Calculated properties

With optB88-vdW, we obtain for AlGa₃O₆ (space group Cm, monoclinic) (-1.6% biaxial strain parallel to (001)) a computed band gap of 2.91 eV. Measurements on Al0.5Ga1.5O3 (alloy, monoclinic beta, C2/m) find a band gap of 5.15 eV (film, XPS energy loss onset).